DFT results

PET-OMAD-S (machine-learned potential) run on L12 PdAu3 (space group #221) finished: formation enthalpy = -0.08 eV/atom [experiment: PdAu3 (alloy, Fm-3m): formation enthalpy -32 kJ/mol (298 K, direct reaction calorimetry)]
DFT-PBE run on Mg4H3F5 (space group Imm2) finished: formation enthalpy = -2.25 eV/atom
DFT (LDA) run on aluminum nitride (remark: doubtful: it includes the strain energy of another functional's geometry) finished: formation enthalpy = -1.78 eV/atom [experiment: formation enthalpy -318.4 kJ/mol (wurtzite, 300 K)]
DFT-r2SCAN run on MoAg (space group #129) finished: formation enthalpy = 0.45 eV/atom
DFT-r2SCAN run on D019 ZrNi3 (space group #194) finished: formation enthalpy = -0.44 eV/atom
DFT-PBEsol run on VFe2Cd (space group #225) (remark: doubtful) finished: formation enthalpy = 0.27 eV/atom
DFT-PBEsol run on LaPdPb2 (space group #123) finished: formation enthalpy = -0.44 eV/atom
rev-vdW-DF2 run on P-Ti3AlC finished: formation enthalpy = -0.64 eV/atom
DFT-r2SCAN run on ZrTaCN (space group #156) finished: formation enthalpy = -1.21 eV/atom
SevenNet-l3i5 (machine-learned potential) run on Sr2PdO3 (space group Immm) finished: formation enthalpy = -2.05 eV/atom
PET-MAD-S 1.6 (machine-learned potential) run on TaWNb2 (space group #225) finished: formation enthalpy = -0.02 eV/atom
PET-OMat-S (machine-learned potential) run on ZrTaC2 (space group #187) finished: formation enthalpy = -0.69 eV/atom
RPBE run on rock-salt scandium mononitride (space group #225) finished: formation enthalpy = -1.74 eV/atom [experiment: formation enthalpy -75 kcal/mol, or -1.63 eV/atom (298 K)]
DFT-PBEsol run on rubidium azide (space group #123) finished: formation enthalpy = -0.22 eV/atom [experiment: RbN3 (I4/mcm): formation enthalpy -0.29 kJ/mol]
DFT-PBEsol run on CdBeSSe (space group #156) finished: formation enthalpy = -0.67 eV/atom
DFT-r2SCAN run on Ca2N (space group R-3m) finished: formation enthalpy = -0.90 eV/atom
PET-OMat-S (machine-learned potential) run on Al3PN2 (space group #119) finished: formation enthalpy = -0.94 eV/atom
r2SCAN+rVV10 run on lithium gallium oxide (space group #141) (remark: doubtful: it includes the strain energy of another functional's geometry) finished: formation enthalpy = -2.26 eV/atom
DFT-PBEsol run on TiAg3 (space group #139) finished: formation enthalpy = 0.06 eV/atom
SevenNet-l3i5 (machine-learned potential) run on NbAl (space group #164) finished: formation enthalpy = -0.01 eV/atom
DFT-PBEsol run on In4SbN3 (space group #215) finished: formation enthalpy = 0.28 eV/atom
PET-OMAD-S (machine-learned potential) run on indium monotelluride-II finished: formation enthalpy = -0.30 eV/atom [experiment: InTe (I4/mcm): formation enthalpy -17.2 kcal/mol (298 K)]
DFT (LDA) run on K4Cl3F (space group #221) finished: formation enthalpy = -2.29 eV/atom
DFT-r2SCAN run on Nb2ZrC (space group #194) finished: formation enthalpy = -0.37 eV/atom